First-principles data

Formula	Symmetry	Functional	Cell volume per atom [Å3/atom]	observed
rhombohedral MgMnZr2O6	No. 146	r2SCAN+U	11.9	-
tetragonal Ta8Al	No. 139	DFT-r2SCAN	17.8	-
tetragonal Cu2InGaS4	No. 121	DFT-r2SCAN	19.8	-
cubic perovskite barium plutonate	-	r2SCAN+rVV10	16.8	BaPuO3 (Pnma): volume = 16.84 Å³/atom (diffraction)